Calculated properties

PBEsol gives delafossite silver aluminate (R3̄m, no. 166) a computed widest gap near the Fermi level of 1.500 eV and a computed gap between filled and empty levels of 1.500 eV. In the lab, AgAlO2 (R-3m) shows a band gap of 3.2 eV (3-layer polytype, powder, diffuse reflectance).
r2SCAN+rVV10 gives a substitutional sulfur impurity at the oxygen site (S_O) (1-fold site) in triclinic Sn₃PO₄F₃ (P1, no. 1) (site fraction 1/12) a substitution energy of 3.05 eV.
PET-OMat-S+D3(BJ) (machine-learned potential) gives a neutral vacant aluminum site (Va_Al) (next to 1 As and 3 Sb) in monoclinic Ga₂AlAsSb₂ (Pm, no. 6) (pure-element reservoirs, 24-atom supercell) a formation energy of 2.09 eV.
HSEsol predicts that Zr substituting for Sb in Cu3SbSe4 (I-42m) (1 in 4) has a density of states within about 0.4 eV of the Fermi level of 0.264 states/eV per atom.
PBEsol predicts that a neutral Ta-on-Co antisite (8-fold site) in Sc3TaCo4 (P4/mmm) (32-atom cell, from the pure elements) has a formation energy of 2.93 eV.
BEEF-vdW predicts that CaY3Si8 (P-4m2) has a density of states within about 0.4 eV of the Fermi level of 0.381 states/eV per atom.
PET-OMat-S (machine-learned potential) gives monoclinic Fe₄As₄SbP₃ (Cm, no. 8) a shear modulus (Hill average) of 100.3 GPa, a Young's modulus (Hill average) of 244.3 GPa, a highest zone-centre vibration of the computed cell of 400.1 cm⁻¹, an energy of mixing from FeAsP and FeAsSb in the P2/m structure of -3.134 meV/atom, a Poisson's ratio (Hill average) of 0.218 and a longitudinal speed of sound in a polycrystal of 6.361 km/s.
AM05 predicts that the orthorhombic Co₂PtNi₄ (010) surface (Imm2, no. 44) (3.5 Å thick film) has a work function of 4.69 eV.
r2SCAN predicts that In2Al4N3P3 (P1) has a lattice constant a of 3.522 Å, a lattice constant b of 6.074 Å and a lattice constant c of 9.453 Å.
PBEsol gives the monoclinic Fe₂Ni₅ (100) surface (C2/m, no. 12) (15.0 Å thick film) a surface energy of 2.64 J/m².
HSE06+D3(BJ) predicts that a neutral vacant sulfur site (Va_S) (site 3 of 3) in orthorhombic Mo₃ReS₆Te₂ (Pmm2, no. 25) (simulation box of 24 atoms) has a density of states within about 0.4 eV of the Fermi level of 0.270 states/eV per atom.
LDA gives a neutral Ne interstitial in Sn3Te4 (R-3m) (28-atom cell) (remark: doubtful) a density of states within about 0.4 eV of the Fermi level of 0.524 states/eV per atom.
r2SCAN gives the trigonal BaLaAu₂Sn₂ (112̄0) surface (P3̄m1, no. 164) (4.8 Å thick film) a density of states within about 0.2 eV of the Fermi level of 0.786 states/eV per atom.
AM05 gives a neutral nickel antisite on the niobium site (Ni_Nb) in rhombohedral Nb₂Ni₃Si (R3̄m, no. 166) (pure-element reservoirs, 24-atom supercell) (remark: doubtful: it includes the strain energy of another functional's geometry) a formation energy of 0.32 eV.
optB88-vdW gives a neutral W vacancy in NbWS3Se (Pm) (36-atom cell) a density of states within about 0.4 eV of the Fermi level of 0.519 states/eV per atom.
PBEsol gives the tetragonal Ta₂Nb₂CrN₅ (110) surface (I4mm, no. 107) (6.5 Å thick film) (remark: not the ground state; doubtful: the cell's symmetry or starting geometry may have kept it from a lower structure) a surface energy of 1.52 J/m².
r2SCAN gives the tetragonal Rh₃Ni₄ (001) surface (I4/mmm, no. 139) (12.2 Å thick film) a density of states within about 0.2 eV of the Fermi level of 1.028 states/eV per atom, a spin polarisation near the Fermi level of -60.37 % and a largest spin moment on one atom of 1.058 μB.
PBEsol predicts that a neutral native silver interstitial (Agᵢ) in monoclinic Ag₂GeTe₃ (Cm, no. 8) (pure-element reservoirs, 30-atom supercell) has a formation energy of 0.37 eV.
HISS gives a neutral Ta vacancy in TaWSi4 (C2/m) (36-atom cell) a density of states within about 0.4 eV of the Fermi level of 0.220 states/eV per atom.
rVV10 predicts that a 2D slab of monoclinic NaTaBr₆ (C2/m, no. 12) (number of layers: 1) has an electron affinity of 5.09 eV.
PBEsol gives monoclinic Cs₇RbAs₂I₂ (Pm, no. 6) a volume of 55.4 Å³ per atom.
r2SCAN predicts that the (001) surface of La2Sb (Pnma) (5.2 Å film) has a density of states within about 0.2 eV of the Fermi level of 1.623 states/eV per atom.
HLE17 predicts that As substituting for S (next to 3 Ba and 3 Ca) in Ba2CaS3 (P-3m1) (1 in 12) has a net spin moment of the cell of 0.995 μB and a largest spin moment on one atom of 0.389 μB.
r2SCAN+rVV10+SOC predicts that tetragonal LaTa₂Ir₂ (I4/mmm, no. 139) has a density of states within about 0.4 eV of the Fermi level of 0.583 states/eV per atom.